When a neutral vacancy on the Si sublattice (VSi) (next to 3 Hf and 3 Ti) in rhombohedral HfNb2TiSi4 [R3m, #160] (cell size N_atoms = 32) is calculated with vdW-DF-cx, the density of states within about 0.4 eV of the Fermi level is 0.598 states/eV per atom. When a free-standing 2D crystal of α-germanium selenide (3-layer-thick film) is calculated with rev-vdW-DF2, the electron affinity is 3.82 eV. When GeSe (Pnma) is measured, the electron affinity is 4.27 eV (ionisation energy less the band gap). We ran DFT (LDA) on Te substituting for Br in Cs4Cl3Br [Pmmm] (1 in 4) and found that its calculated widest gap near the Fermi level is 2.978 eV and its calculated gap between filled and empty levels is 0.045 eV. We ran DFT (r2SCAN) on a neutral vacancy on the vanadium sublattice (v_V) in cubic VGe3 [Pm-3n, #223] (cell size N_atoms = 32) and found that its density of states within about 0.4 eV of the Fermi level is 0.508 states/eV per atom, its spin polarisation near the Fermi level is -1.87 %, its net spin moment of the cell is 13.54 μB and its largest spin moment on one atom is 1.791 μB. When rhombohedral InGaP2 [R-3m, #166] is calculated with DFT-PBEsol, the volume is 18.4 Å³ per atom. When a neutral vacancy on the Mg sublattice (VMg) in cubic magnesium telluride [Fm-3m, #225] (supercell of 54 atoms, under tellurium-rich conditions) is calculated with PET-MAD-S 1.6 (machine-learned potential), the formation energy is 0.57 eV. When the rhombohedral Cd5STe4 (11-20) surface [R3m, #160] (4.5 Å thin film) is calculated with DFT-PBEsol, the mean distance to the nearest neighbour is 2.660 Å, the distance between the film's outermost nuclei is 2.945 Å and the shortest distance between two atoms is 2.453 Å. When W4SeS7 [Cm] is calculated with r2SCAN+D3(BJ), the lattice constant a is 25.61 Å, the lattice constant b is 3.185 Å and the lattice constant c is 5.513 Å. When the (11-20) surface of GeSi2 [P3m1] (3.9 Å film, hydrogen-capped) is calculated with DFT (LDA), the calculated smallest direct gap is 2.163 eV. We ran DFT-PBEsol on the trigonal MgCdS2 (11-20) surface [P3m1, #156] (8.1 Å thin film) and found that its surface energy is 0.49 J/m². We ran SevenNet-l3i5 (machine-learned potential) on a neutral Ga vacancy (site 2 of 3) in Ga3AlO6 [Cm] (40-atom cell, from the pure elements) and found that its formation energy is 8.96 eV. We ran PBE+D4 on the (10-10) surface of ZnTe [P63mc] (12.4 Å film) and found that its electron affinity is 3.81 eV. Measurements on ZnTe (F-43m) find an electron affinity of 3.5 eV (300 K).